{"formula": "PrRu4P12 (praseodymium ruthenium phosphide)", "sg": "Im-3", "experimental value": "bulk modulus = 207 GPa (give or take 12, at room temperature, by x-ray diffraction under pressure, on a powder)", "xc": "rev-vdW-DF2", "bulk modulus B [GPa]": 166}
{"formula": "delafossite PdCrO2", "xc": "PBE+D3, Reuss's bound, as under hydrostatic pressure", "bulk modulus B [GPa]": 160}
{"formula": "NbSe3 (niobium triselenide)", "sg": "P21/m", "xc": "r2SCAN", "bulk modulus B [GPa]": 32}
{"formula": "Zr-Al compound Zr3Al", "sg": "Pm-3m", "xc": "HSE06+D3", "bulk modulus B [GPa]": 114}
{"formula": "cubic barium titanate", "experimental value": "bulk modulus = 200 GPa (cubic perovskite)", "xc": "PBEsol", "bulk modulus B [GPa]": 180}
{"formula": "wolframite-type magnesium tungstate", "sg": "P2/c", "experimental value": "bulk modulus = 160 GPa (wolframite, powder, high-pressure x-ray diffraction)", "xc": "rev-vdW-DF2, under hydrostatic pressure", "bulk modulus B [GPa]": 140}
{"formula": "NaCl-type potassium iodide", "experimental value": "bulk modulus = 11.9 GPa (single crystal, 298 K, from single-crystal elastic constants)", "xc": "r2SCAN+D3", "bulk modulus B [GPa]": 14}
{"formula": "AlB2-type chromium diboride", "experimental value": "bulk modulus = 240.2 GPa (single crystal, 300 K, rectangular parallelepiped resonance)", "xc": "optB86b-vdW", "bulk modulus B [GPa]": 261}
{"formula": "CrOCl (chromium(III) oxychloride)", "sg": "Pmmn", "experimental value": "bulk modulus = 29 GPa (orthorhombic FeOCl-type layered ambient phase, single crystal, single-crystal x-ray diffraction in diamond anvil cell)", "xc": "LDA", "bulk modulus B [GPa]": 48}
{"formula": "inverse spinel nickel ferrite", "sg": "Imma", "experimental value": "NiFe2O4 (Fd-3m): bulk modulus = 187.7 GPa (polycrystal, 298 K, adiabatic)", "xc": "HSE06", "bulk modulus B [GPa]": 200}
{"formula": "NaOsO3 (sodium osmium oxide)", "sg": "Pnma", "experimental value": "bulk modulus = 152 GPa (orthorhombic perovskite, synchrotron XRD compression to 41 GPa)", "xc": "vdW-DF-cx", "bulk modulus B [GPa]": 158}
{"formula": "Ti2InC (titanium indium carbide)", "sg": "P63/mmc", "experimental value": "bulk modulus = 148 GPa (MAX phase)", "xc": "r2SCAN+rVV10", "bulk modulus B [GPa]": 142}